DFT results

MgSb2O6 (P42/mnm), temperature: 300 by HSE06 hybrid DFT => lattice thermal conductivity along c at 300 K by the Boltzmann equation in HSE06 32.16 W/(m K)
delta-AlO(OH) (Pmn2₁, orthorhombic), temperature: 300 by HSE06 hybrid DFT => lattice thermal conductivity along c at 300 K by the Boltzmann equation in HSE06 22.90 W/(m K) [experiment: thermal conductivity = 10.9 W/(m K) (polycrystal, 295 K, time-domain thermoreflectance)]